Calculated properties

Calculations on trigonal Cd$_3$MnSe$_4$ [P3m1] with r2SCAN+rVV10 yield a density of 5.35 g cm⁻³, an energy above the convex hull of competing phases of 14 meV atom⁻¹ and a cohesive energy per atom of 3.05 eV per atom.
With GGA-PBEsol, we obtain for tetragonal HfSiS [P4/nmm] a volume per atom of 16.2 A^3/atom. Experimentally, it has a volume of 16.52 Å³/atom (diffraction).
With r²SCAN, we obtain for GdOsH6 [R3m] a maximum on-site magnetic moment of 6.93 μ_B, a μ$_{0M}$ of 0.00 T and a min(E$_{non}$-FM) − E$_{FM}$ of -40 meV per magnetic atom.
With r²SCAN, we obtain for rhombohedral Sc$_3$Ti$_2$N$_5$ [R-3m] a calculated E$_g$ of 0.00 eV.
Calculations on orthorhombic CeCr$_2$B$_6$ [Immm] with PBEsol, harmonic yield a lowest non-acoustic phonon frequency at Γ using the PBEsol functional (negative values denote imaginary modes) of 176 cm^-1, a GGA-PBEsol frequency of the top Gamma-point phonon excluding the LO shift of 915 cm^-1, a PBEsol frequency of the softest cell-doubling mode (negative values denote imaginary modes) of 123 cm^-1, a most negative imaginary-mode wavenumber calculated with the PBEsol functional (0 if none) of 0 cm^-1, a maximum phonon frequency (PBEsol) of 922 cm^-1 and an average phonon wavenumber in GGA-PBEsol of 504 cm^-1.
With r²SCAN, we obtain for tetragonal SrIrPb$_3$ [I4mm] an E$_f$ of -0.28 eV per atom.
With optB86b-vdW, we obtain for monoclinic Ta$_3$SbS$_4$Cl$_2$ [C2/m] a net magnetization of 0.00 μ_B/atom.
Calculations on orthorhombic PdAu$_2$ [Immm] with anisotropic Eliashberg theory in r2SCAN yield a superconducting transition temperature from anisotropic Eliashberg theory with the r2SCAN functional of 0.0 K.